Computed values

intermetallic SrLaPd (C2/m, No. 12) by r²SCAN -> per-atom electron population of the occupied La(5d) states 2.2, occupied La 5d band center relative to the Fermi level -1.55 eV, per-atom electron population of the occupied La(4f) states 0.1, occupied La 4f band center relative to the Fermi level -2.12 eV, per-atom electron population of the occupied Pd(4d) states 9.4, occupied Pd 4d band center relative to the Fermi level -3.22 eV
intermetallic LaPtCuSn2 (P4/nmm, No. 129) by r²SCAN -> Vzz(Pt) -4.42 ×10²¹ V/m², platinum electric field gradient (EFG) asymmetry parameter 0.00
RaFeAsO (P4/nmm) by r²SCAN -> per-atom electron population of the occupied Fe(3d) states 6.6, occupied Fe 3d band center relative to the Fermi level -3.28 eV, per-atom electron population of the occupied As(4s) states 1.8, occupied As 4s band center relative to the Fermi level -11.13 eV, per-atom electron population of the occupied As(4p) states 4.1, occupied As 4p band center relative to the Fermi level -2.97 eV
tantalum nickel selenide Ta2NiSe7 (C2/m, No. 12), holes by HSE06+SOC -> max. power factor/τ (T = 300 K) 2.9 ×10¹⁰ W/(m K² s)
lutetium hafnium oxide Lu4Hf3O12 (P-1, No. 2), substitutional niobium on the hafnium site (Nb_Hf), site 1a at 0 0 0, in the growth that favours it most by r2SCAN with HSE06 band edges -> formation energy with the Fermi level at midgap -0.60 eV
a-Co-Fe-Hf (15 at.% Fe and 11 at.% Hf, balance Co) by r²SCAN (remark: a learned potential made the glass; the density missed its lab check) -> mean coordination by solid-angle shells 12.610, mean bond length by solid-angle shells 2.586 Å
intermetallic CrMn6Co5 (Cmmm, No. 65) by r2SCAN+SOC -> Cr orbital magnetic moment (spin quantization axis along c) -0.008 μB, orbital contribution to the Cr magnetic moment with spins oriented along the a axis -0.008 μB
zinc tungsten nitride ZnWN2 (P63/mmc, No. 194), vacancy on the nitrogen sublattice (V_N) by HSE -> donor level (0/1+) above Ev 0.32 eV, donor level (0/1+) below Ec 0.64 eV, acceptor level (1−/0) above Ev 0.45 eV, acceptor level (1−/0) below Ec 0.51 eV, double acceptor level (2−/1−) above Ev 0.91 eV, double acceptor level (2−/1−) below Ec 0.05 eV
RhPtGe2 (Pmn21) by r²SCAN -> rhodium electric field gradient (EFG) asymmetry parameter 0.63, Vzz(Pt) 13.9 ×10²¹ V/m², platinum electric field gradient (EFG) asymmetry parameter 0.34
BaSO4 (Pnma), interstitial O by r2SCAN with HSE06 band edges -> double donor level (1+/2+) above Ev 0.36 eV
strontium nickel iridium oxide Sr3NiIr2O9 (P-3m1, No. 164) by r2SCAN+U -> absolute value of the nuclear quadrupole coupling constant of iridium 38.9 MHz, maximum iridium nuclear quadrupole resonance (NQR) frequency 19.4 MHz
rock-salt yttrium mononitride, substitutional oxygen on the nitrogen site (O_N), in the growth that favours it most by r2SCAN with HSE06 band edges (remark: further charges may be stable; Its formation energy is below zero at every Fermi level, so either the crystal takes up this defect in bulk, or a competing phase that would limit it isn't listed) -> formation energy with the Fermi level at midgap -1.13 eV
Ba3SrN2F2 (Cm) by r²SCAN -> rms vibrational amplitude of Ba in the a direction at 298 K 0.100 angstrom, u_rms(Ba) along b at 298 K 0.104 angstrom, rms vibrational amplitude of barium in the c direction at 298 K 0.109 angstrom, rms vibrational amplitude of Sr in the a direction at 298 K 0.096 angstrom, u_rms(Sr) along b at 298 K 0.100 angstrom, rms vibrational amplitude of strontium in the c direction at 298 K 0.097 angstrom
BaPd(PO4)2 (C2/m, No. 12), barium interstitial (Ba_i), in equilibrium with the phases into which the crystal would decompose by r2SCAN with HSE06 band edges (remark: further charges may be stable) -> E_f(q = +2, EF = E_VBM) 0.56 eV
Y5Cu2Au (I4/mcm) by r²SCAN -> absolute value of the nuclear quadrupole coupling constant of gold 61.8 MHz, maximum gold nuclear quadrupole resonance (NQR) frequency 30.9 MHz
intermetallic TiVMn (Imma, No. 74) by r2SCAN+SOC -> orbital contribution to the Mn magnetic moment with spins oriented along the a axis 0.004 μB, orbital magnetic moment of titanium with spins along the b axis -0.008 μB, orbital magnetic moment of manganese with spins along the b axis 0.007 μB
Hf2Mn3Ge (R-3m) by r²SCAN -> Weiss temperature -1200 K
intermetallic ScIrPtZn (Pmmm, No. 47) by r²SCAN -> absolute value of the nuclear quadrupole coupling constant of iridium 366 MHz, maximum iridium nuclear quadrupole resonance (NQR) frequency 198 MHz, Vzz(Pt) 25.9 ×10²¹ V/m², platinum electric field gradient (EFG) asymmetry parameter 0.06
barium scandium telluride Ba3ScTe5 (P63/mcm, No. 193) by r2SCAN+SOC (remark: The undoped crystal's own electrons and holes change the coefficient by 10 μV/K or more up to 10²⁰ per cm³ at 300 K, up to 10²¹ at 600 K and up to 10²¹ at 900 K, and the second set's often at heavier doping and lower temperature too. Those values, of which some even have their sign reversed, hang on the overlap, and on giving electrons and holes the same relaxation time. r2SCAN can close a real gap. HSE06 gives these bands no gap) -> S (undoped, 300 K) -3 μV K⁻¹, S (undoped, 600 K) -1 μV K⁻¹
tetragonal barium yttrium tantalate, substitutional magnesium on the yttrium site (Mg_Y), in the growth that favours it most by r2SCAN with HSE06 band edges -> formation energy with the Fermi level at midgap -0.43 eV
NiZr6Br15 (Im-3m) by HSE -> magnitude of the largest Ni magnetic moment within atomic spheres 0.40 μB, magnitude of the largest Zr magnetic moment within atomic spheres 0.12 μB
MgxMn1−xSe (x = 0.75) (P63mc, No. 186), random alloy by r2SCAN+rVV10 -> mean absolute spin magnetic moment within Mn atomic spheres 4.30 μB
potassium sodium mercury fluoride KNa2HgF8 (P2/m, No. 10) by HSE -> theoretical bandgap energy 2.65 eV
americium vanadium oxide AmVO4 (Fddd, No. 70) by r²SCAN -> per-atom electron population of the occupied O(2p) states 4.7, O 2p-band center vs. VBM (occupied states) -4.00 eV
Fe4CoAl (P4/mmm) by r2SCAN+SOC -> magnetocrystalline anisotropy constant -1.13 MJ/m³, magnetocrystalline anisotropy (MCA) -0.10 meV per magnetic atom
PbVO3Cl (Pnma, No. 62), on the r2SCAN+rVV10 structure by G₀W₀@r2SCAN, plus r2SCAN's shift by spin-orbit coupling -> theoretical bandgap energy 3.51 eV; vs experimental value: band gap 2.25 eV (powder, diffuse reflectance)
RbCr3O8 (C2/m), at 300 K by r2SCAN+U -> median velocity of phonons carrying heat along the best-conducting direction 1.8 km s⁻¹, median phonon lifetime (heat-carrying modes, κ_max direction) 1.4 ps
V6Mn5Si (Immm) by r2SCAN+SOC -> magnetocrystalline anisotropy (MCA) 0.0028 meV per magnetic atom
Pt2SbTe2 (P63/mmc, No. 194) by r2SCAN+rVV10 -> Vzz(Pt) 5.36 ×10²¹ V/m², platinum electric field gradient (EFG) asymmetry parameter 0.00
rhombohedral BiAlO3, vacancy on the aluminum sublattice (V_Al) by r2SCAN with HSE06 band edges -> unpaired electron count at charge -3 0.00
manganese iron zinc nitride Mn4FeZnN2 (P-6m2, No. 187) by r2SCAN+SOC -> Fe orbital magnetic moment (spin quantization axis along c) 0.043 μB, orbital contribution to the Fe magnetic moment with spins oriented along the a axis 0.054 μB
intermetallic Cr2NiRh2 (C2/m, No. 12) by r2SCAN+SOC -> orbital contribution to the Cr magnetic moment with spins oriented along [0.83 0 1] 0.004 μB, orbital contribution to the Rh magnetic moment with spins oriented along [0.83 0 1] 0.011 μB, orbital magnetic moment of chromium with spins along the b axis 0.009 μB